First-principles data

Task: estimate the DFT-PBEsol result for Ga₂In₂SbAs₃ (space group R3m, No. 160).
Answer: average volume per atom 26.9 Å³ per atom

Task: estimate the DFT (r2SCAN) result for titanium monosilicide (space group R3̄m, No. 166).
Answer: average volume per atom 14.9 Å³ per atom

Task: estimate the PET-OMAD-S (machine-learned potential) result for BiAgO₂ (space group P4mm, No. 99) (at 6 GPa).
Answer: average volume per atom 13.9 Å³ per atom

Task: estimate the PET-OMat-S (machine-learned potential) result for MnTiSi₂ (space group P2₁, No. 4) (uniaxial strain ∥ [001]: -0.5%).
Answer: average volume per atom 13.3 Å³ per atom

Q: What does DFT-PBEsol give for Fe2P-type barium dichloride (uniaxial strain ∥ [112̄0]: -0.5%)?
A: The average volume per atom is 28.0 Å³ per atom.
Experiment gives unstrained BaCl2 (Fm-3m) a volume of 32.95 Å³/atom (diffraction).

Q: What does DFT (r2SCAN) give for monoclinic TiNi?
A: The average volume per atom is 13.5 Å³ per atom.
In experiments on it, the volume is 13.73 Å³/atom (diffraction).

Task: estimate the rev-vdW-DF2 result for NiBrI (space group R3m) (+3% biaxial strain in the (0001) plane).
Answer: average volume per atom 26.5 Å³ per atom

Task: estimate the PET-MAD-S 1.6 (machine-learned potential) result for In4Ga4P5As3 (space group Cm) (Cm order with 58% unlike pairs).
Answer: average volume per atom 23.9 Å³ per atom

Q: What does DFT-PBE give for SnGeSiN₄ (space group Pm, No. 6)?
A: The average volume per atom is 13.1 Å³ per atom.

Task: estimate the DFT-PBE result for SrMgH4 (space group Cmc21).
Answer: average volume per atom 12.6 Å³ per atom

Q: What does DFT (r2SCAN) give for ZnBaAsF (space group P4/nmm, No. 129)?
A: The average volume per atom is 21.4 Å³ per atom.

Task: estimate the MACE-MPA-0 (machine-learned potential) result for SnSiO₄ (space group F4̄3m, No. 216).
Answer: average volume per atom 22.9 Å³ per atom

Task: estimate the DFT-PBE result for tetragonal perovskite monostrontium ruthenate (space group I4/mcm, No. 140) (uniaxial strain ∥ [110]: +3%).
Answer: average volume per atom 12.6 Å³ per atom
When unstrained SrRuO3 (Pnma) is measured, the volume is 12.08 Å³/atom (diffraction).

Q: What does PET-MAD-S 1.6 (machine-learned potential) give for Cd₅STe₄ (space group I4/mmm, No. 139) (at 1.5 GPa)?
A: The average volume per atom is 26.1 Å³ per atom.

Q: What does PET-OMat-S (machine-learned potential) give for TaNbB2 (space group P21/m) (P21/m order with 60% unlike pairs)?
A: The average volume per atom is 11.5 Å³ per atom.

Task: estimate the DFT-PBEsol result for TaSi₃C₄ (space group P3m1, No. 156) (uniaxial strain ∥ [112̄0]: -0.8%).
Answer: average volume per atom 11.2 Å³ per atom

Task: estimate the PET-OMat-S (machine-learned potential) result for RuCoNi2Si8 (space group P2/m) (-2.4% biaxial strain in the (001) plane).
Answer: average volume per atom 13.5 Å³ per atom

Task: estimate the PBE+D3(BJ) result for HgCd₂Br₃I₃ (space group I4̄m2, No. 119) (at 2 GPa).
Answer: average volume per atom 30.8 Å³ per atom

Q: What does PET-MAD-S 1.6 (machine-learned potential) give for beta-quartz silicon(IV) oxide (uniaxial strain ∥ [0001]: +2%)?
A: The average volume per atom is 13.7 Å³ per atom.
Measurements on unstrained SiO2 (P6222) find a volume of 13.23 Å³/atom (diffraction).

Task: estimate the GFN1-xTB (tight binding) result for Mo₂W₂S₅Se₃ (space group Pm, No. 6) (uniaxial strain ∥ [100]: +1.2%).
Answer: average volume per atom 18.2 Å³ per atom

Q: What does rigid-ion Morse (force field) give for Ti₃ZrO₈ (space group P4̄m2, No. 115)?
A: The average volume per atom is 12.2 Å³ per atom.

Q: What does r2SCAN+D3(BJ) give for SnHfSSe₃ (space group P3m1, No. 156) (biaxially strained by +2% in the (0001) plane)?
A: The average volume per atom is 25.5 Å³ per atom.

Task: estimate the DFT (LDA) result for IrPS (space group Pmn21).
Answer: average volume per atom 15.1 Å³ per atom

Task: estimate the PBE+D3 result for AlGaN₂ (space group P3m1, No. 156) (P3m1 chemical order, 17% hetero-pairs).
Answer: average volume per atom 11.3 Å³ per atom

Task: estimate the DFT-PBEsol result for FeMnB₂ (space group P2₁/m, No. 11) (biaxially strained by +1% in the (001) plane).
Answer: average volume per atom 8.0 Å³ per atom

Task: estimate the PET-MAD-S 1.6 (machine-learned potential) result for Ge3Si7 (space group Imm2) (-0.8% biaxial strain in the (001) plane).
Answer: average volume per atom 20.7 Å³ per atom

Q: What does PET-OMat-S (machine-learned potential) give for SnZnCTe (space group I2₁2₁2₁, No. 24) (biaxially strained by +1% in the (001) plane)?
A: The average volume per atom is 22.7 Å³ per atom.

Q: What does MACE-MPA-0+D3(BJ) (machine-learned potential) give for BiCuK₂I₆ (space group Fm3̄m, No. 225)?
A: The average volume per atom is 39.9 Å³ per atom.

Q: What does DFT-PBE give for PdFeMg (space group Imma, No. 74)?
A: The average volume per atom is 15.9 Å³ per atom.

Task: estimate the MACE-MPA-0 (machine-learned potential) result for In₂Zn₂O₅ (space group P6₃/mmc, No. 194) (biaxially strained by +2% in the (0001) plane).
Answer: average volume per atom 13.8 Å³ per atom

Q: What does PBE+D3(BJ) give for SnPbS4 (space group P3m1)?
A: The average volume per atom is 23.0 Å³ per atom.

Task: estimate the Stillinger-Weber (force field) result for Hg₂SeTe (space group R3m, No. 160) (at 6 GPa).
Answer: average volume per atom 27.5 Å³ per atom